r2SCAN run on MnBr2 (C2/m), at 3 GPa finished: magnetic moment = 0.0 Bohr magnetons per atom
r2SCAN+rVV10 run on nickel scandium oxide NiSc2O4 (#139) finished: magnetic moment = 0.3 Bohr magnetons per atom
PBE run on HoAs (Fm-3m), -1.5% biaxial strain in the (110) plane (remark: not the ground state) finished: magnetic moment = 1.9 Bohr magnetons per atom
PBE run on cubic perovskite CrTlF3 finished: magnetic moment = 0.8 Bohr magnetons per atom
PBE run on ilmenite TiNiO3 (R-3) finished: magnetic moment = 0.4 Bohr magnetons per atom; vs experiment: saturation moment per atom = 0.446 μB (in a saturating field, 1.5 K, pulsed-field magnetisation)
PBE run on titanium vanadium oxide TiVO4 (#65), under biaxial strain of +2% in the (001) plane finished: magnetic moment = 0.2 Bohr magnetons per atom
PBEsol run on strontium iron oxide SrFeO2 (#123), ε_biax = +2.4% in the (001) plane, all other strains zero finished: magnetic moment = 0.8 Bohr magnetons per atom
PBE run on chromium telluride Cr5Te8 (#12), under biaxial strain of +2% in the (001) plane finished: magnetic moment = 0.6 Bohr magnetons per atom; vs experiment: unstrained CrTe1.6 (alloy, C2/m): saturation moment per atom = 0.9231 μB (saturation magnetization)
PBEsol run on iron carbide (#62), under biaxial strain of -1.6% in the (001) plane finished: magnetic moment = 1.2 Bohr magnetons per atom; vs experiment: unstrained Fe3C (cementite, Pnma): saturation moment per atom = 1.2 μB (291 K, average per Fe atom at 18 C)
r2SCAN run on niobium chromium nitride NbCrN2 (#123), uniaxial [100] strain of +1.5% finished: magnetic moment = 0.6 Bohr magnetons per atom
PBEsol run on iron platinum boride FePt3B4 (#8) finished: magnetic moment = 0.0 Bohr magnetons per atom
PBE+U run on cobalt indium iron oxide Co4InFeO7 (#194) finished: magnetic moment = 0.0 Bohr magnetons per atom
PBE run on neodymium iron gold silicide NdFeAuSi3 (#187) finished: magnetic moment = 0.6 Bohr magnetons per atom
PBE run on strontium zirconium ruthenium oxide Sr2ZrRuO6 (#123), at 10 GPa finished: magnetic moment = 0.2 Bohr magnetons per atom
rev-vdW-DF2 run on NiSiBr6 (P4/mmm) (remark: doubtful) finished: magnetic moment = 0.0 Bohr magnetons per atom
PBE+U run on RbMnCrF6 (Imma) finished: magnetic moment = 0.9 Bohr magnetons per atom
PBEsol run on MnTe (Fm-3m) finished: magnetic moment = 2.1 Bohr magnetons per atom
PBE run on CrNiTe2 (R3m) finished: magnetic moment = 0.7 Bohr magnetons per atom
PBEsol run on nickel finished: magnetic moment = 0.6 Bohr magnetons per atom; vs experiment: saturation moment per atom = 0.604 μB (extrapolated to 0 K)
PBE+U run on GdIrC4 (Pbam) finished: magnetic moment = 1.2 Bohr magnetons per atom
PBE run on holmium antimonide (#225) finished: magnetic moment = 1.9 Bohr magnetons per atom
PBEsol run on EuGeN2 (#156), uniaxial [1-100] strain of +1.2% finished: magnetic moment = 1.7 Bohr magnetons per atom
PBEsol run on MnGa4 intermetallic (#229), uniaxial [111] strain of +3% finished: magnetic moment = 0.0 Bohr magnetons per atom
LDA run on molybdenum nickel sulfide Mo6NiS8 (#148), at 12 GPa finished: magnetic moment = 0.0 Bohr magnetons per atom
WC run on manganese selenate (#63), AFM, alternating (001) planes finished: magnetic moment = 0.0 Bohr magnetons per atom
PBEsol run on RuCo3GeSi3 (R3), -1.5% biaxial strain in the (0001) plane finished: magnetic moment = 0.1 Bohr magnetons per atom
r2SCAN run on lead niobium titanium oxide Pb2NbTiO6 (#123) finished: magnetic moment = 0.1 Bohr magnetons per atom
PBEsol run on samarium platinum nickel silicide SmPtNiSi2 (#107) finished: magnetic moment = 1.1 Bohr magnetons per atom
PBE run on Zr9CoNi6Tl14 (Fm-3m) finished: magnetic moment = 0.0 Bohr magnetons per atom
PBE run on L12 Fe3Pd (Pm-3m), at 3 GPa, started as P4/mmm finished: magnetic moment = 2.1 Bohr magnetons per atom
PBEsol run on manganese zinc sulfide MnZnS2 (#8), under biaxial strain of +0.5% in the (001) plane finished: magnetic moment = 0.0 Bohr magnetons per atom
SCAN run on FeCoPtNi (Pmmm) finished: magnetic moment = 1.5 Bohr magnetons per atom; vs experiment: Fe0.25Co0.25Ni0.25Pt0.25 (alloy, Fm-3m): saturation moment per atom = 1.456 μB (50 K, isothermal magnetization curve)